First-principles data

| crystal | symmetry | system | theory | remark | result | experiment |
|---|---|---|---|---|---|---|
| PbCaC2O6 | R-3, #148 | - | PBE0-1/3 | - | calculated min. direct gap 7.284 eV; optical transition energy (median) 11.40 eV | - |
| CdCu2SiS3Se | Cm, #8 | - | PBEsol+SOC | - | calculated min. direct gap 0.812 eV | - |
| Ge3Cl8 | F-43c, #219 | at 6 GPa | HSE06+D3(BJ) | - | calculated min. direct gap 5.152 eV; hole effective mass m_h* harmonically averaged over directions 4.019 m_e | - |
| K2Fr4ICl5 | P-3m1, #164 | - | HSEsol | - | calculated min. direct gap 4.283 eV | - |
| hexagonal WO3 | P6/mmm, #191 | +2% biaxial (11-20) strain at constant perpendicular cell length | DFT (r2SCAN) | - | calculated min. direct gap 1.614 eV | unstrained WO3 (P21/c): smallest direct gap 3.5 eV (direct optical gap, photoelectrochemical) |
| Al4GaP5 | I-4m2, #119 | - | DSH | - | calculated min. direct gap 2.647 eV | - |
| Xe | P63/mmc, #194 | at 8 GPa | B3PW91 | - | calculated min. direct gap 8.307 eV | Xe (Fm-3m) at ambient pressure: band gap 9.33 eV (limit of the j=3/2 exciton series) |
| Ga8Se5S3 | P3m1, #156 | at 2 GPa | MS1 | - | calculated min. direct gap 1.538 eV | - |
| chalcopyrite CdSiAs2 | - | uniaxial strain ε = +1% along [001] | BLYP | - | calculated min. direct gap 0.614 eV | unstrained CdSiAs2 (chalcopyrite, I-42d): band gap 1.55 eV |
| monoclinic Y2O3 | C2/m, #12 | +4.5% biaxial (010) strain at constant perpendicular cell length | vdW-DF | - | calculated min. direct gap 4.183 eV | unstrained Y2O3 (cubic, Ia-3): band gap 5.6 eV |
| Ba2AsBr | R-3m, #166 | - | hybrid DFT (HSE06) | - | calculated min. direct gap 1.904 eV; G_H 14.64 GPa; VRH-averaged elastic modulus E 36.92 GPa; c11 51.08 GPa; c12 16.11 GPa; c13 16.34 GPa | - |
| Te7O6F30 | R-3, #148 | - | DFT (r2SCAN) | - | calculated min. direct gap 3.565 eV | - |
| InBiPb2S5 | Cmc21, #36 | - | M08-HX | - | calculated min. direct gap 4.596 eV | - |
| C2H6Cd | P21/c | - | revM11 | - | calculated min. direct gap 10.11 eV | - |
| Sn2Pb3MgS6 | P3m1, #156 | biaxially strained by -1% in the (0001) plane | PBE0 | doubtful: the step to a band edge, which was taken from another method's bands, may not hold here | calculated min. direct gap 1.027 eV | - |
| KVCl6 | F-43m | - | DFT (PBEsol) | - | calculated min. direct gap 0.715 eV | - |
| Al2GaScO6 | P-3m1, #164 | - | PBE0 | - | calculated min. direct gap 5.944 eV | - |
| W2SSeTe2 | P3m1, #156 | - | evGW@r2SCAN | - | calculated min. direct gap 1.668 eV | - |
| CaBa2O3 | P-3m1, #164 | - | hybrid DFT (HSE06) | - | calculated min. direct gap 3.837 eV | - |
| Ag2SbGaSe4 | Ama2, #40 | - | hybrid DFT (HSE06) | - | calculated min. direct gap 0.711 eV | - |
| FeSbTe | P21/c, #14 | uniaxial strain ε = +0.75% along [100] | hybrid DFT (HSE06) | - | calculated min. direct gap 1.048 eV; hole effective mass m_h* harmonically averaged over directions 0.436 m_e; strain energy E_s 0.686 meV atom⁻¹; uniaxial stress (tension positive) 1.530 GPa | - |
| chalcopyrite AgGaSe2 | I-42d | - | DFT (LDA) | doubtful: the gap is so narrow that the bands may be crossed or inverted | calculated min. direct gap 0.113 eV | band gap 1.8 eV |
| PbHgZn2Se4 | P3m1 | - | vdW-DF-cx | - | calculated min. direct gap 1.042 eV | - |
| alpha-cristobalite GeO2 | P41212 | -2.4% uniaxial strain along [110], other dimensions held | B3PW91 | - | calculated min. direct gap 5.574 eV | unstrained GeO2 (rutile, P42/mnm): band gap 4.6 eV |
| Cd5OS4 | I-4m2, #119 | - | hybrid DFT (HSE06) | - | calculated min. direct gap 1.749 eV | - |
| CuAgC4N6 | Amm2 | - | Hartree-Fock | - | calculated min. direct gap 11.49 eV | - |
| AgCdPS4 | I-4 | on the lattice of NaCdPS4 | GW (G0W0 from HSE06) | - | calculated min. direct gap 3.709 eV | - |
| Al4GaSc3N8 | Cm, #8 | +2% biaxial (010) strain at constant perpendicular cell length | hybrid DFT (HSE06) | - | calculated min. direct gap 4.307 eV; strain energy E_s 11.44 meV atom⁻¹; average of the two in-plane principal stresses (tension taken as positive) 7.580 GPa | - |
| Sc4SrBaO8 | P-31m, #162 | - | DD-r2SCANH | - | calculated min. direct gap 6.807 eV | - |
| C5H5ClIN | P21/m, #11 | uniaxial strain ∥ [001]: -2.25%, transverse dimensions constant | r2SCANh | - | calculated min. direct gap 3.083 eV | - |
| AgBaPSe4 | I-4, #82 | - | mBJ | - | calculated min. direct gap 2.343 eV | - |
| AlYCl6 | C2, #5 | biaxially strained by -1% in the (001) plane | HSE06+D3 | - | calculated min. direct gap 6.064 eV; hole effective mass m_h* harmonically averaged over directions 1.830 m_e; strain energy E_s 1.312 meV atom⁻¹; average of the two in-plane principal stresses (tension taken as positive) -0.647 GPa | - |